Simulation summary

When layered perovskite Sr2RuO4 (I4/mmm) (under biaxial strain of +1.6% in the (001) plane) is calculated with vdW-DF-C09, the density of electronic states g(E) within roughly 0.2 eV on either side of the Fermi level is 0.586 states/eV per atom and the largest single-site spin moment (m_max) is 0.004 μ_B.
We ran LDA on ReSTe (R3m) and found that its density of electronic states g(E) within roughly 0.2 eV on either side of the Fermi level is 0.802 states/eV per atom, its average electron speed at the Fermi level is 2.965 10⁵ m/s, its modulus of rigidity (Hill average) is 25.13 GPa, its isotropic Young's modulus in the Voigt–Reuss–Hill (VRH) scheme is 66.73 GPa, its second-order elastic constant C11 is 146.6 GPa and its second-order elastic constant C12 is 34.47 GPa.
We ran PBEsol on Ni3Sn intermetallic (Fm-3m) and found that its density of electronic states g(E) within roughly 0.2 eV on either side of the Fermi level is 0.677 states/eV per atom and its average electron speed at the Fermi level is 4.812 10⁵ m/s.
We ran PBEsol on Y3ScCu4 intermetallic (Im-3m) (under biaxial strain of +1% in the (111) plane, other dimensions fixed) and found that its density of electronic states g(E) within roughly 0.2 eV on either side of the Fermi level is 0.646 states/eV per atom, its E_strained − E_unstrained is 2.085 meV atom⁻¹ and its mean in-plane stress (negative in compression) is 1.822 GPa.
When Nb (Im-3m) at ambient pressure is measured, the plasma energy is 7.91 eV (from infrared Drude fit, optical) and the product of resistivity and mean free path is 3.7 10⁻¹⁶ Ω m² (the empirical constant of Goodman and Kuhn). When bcc Nb (at p = 12 GPa) is calculated with PW91, the density of electronic states g(E) within roughly 0.2 eV on either side of the Fermi level is 1.411 states/eV per atom, the average electron speed at the Fermi level is 5.949 10⁵ m/s, the isotropically averaged Drude plasma energy is 9.969 eV and the orientationally averaged ρλ figure of merit is 3.643 10⁻¹⁶ Ω m².
We ran LDA on NbSnSe4 (niobium tin selenide) (P2/m) and found that its density of electronic states g(E) within roughly 0.2 eV on either side of the Fermi level is 0.488 states/eV per atom.
When Mn3FeP4 (Pm) (+1.5% biaxial strain in the (010) plane) is calculated with PBE, the density of electronic states g(E) within roughly 0.2 eV on either side of the Fermi level is 0.628 states/eV per atom, the spin polarization near E_F is -51.72 %, the largest single-site spin moment (m_max) is 1.581 μ_B, the E_strained − E_unstrained is 4.739 meV atom⁻¹ and the mean in-plane stress (negative in compression) is 4.230 GPa.
We ran r²SCAN on ScTiCu2 (P4/mmm) (-1.2% biaxial strain in the (001) plane) and found that its density of electronic states g(E) within roughly 0.2 eV on either side of the Fermi level is 0.816 states/eV per atom, its average electron speed at the Fermi level is 3.010 10⁵ m/s, its spin polarization near E_F is 23.83 % and its largest single-site spin moment (m_max) is 0.460 μ_B.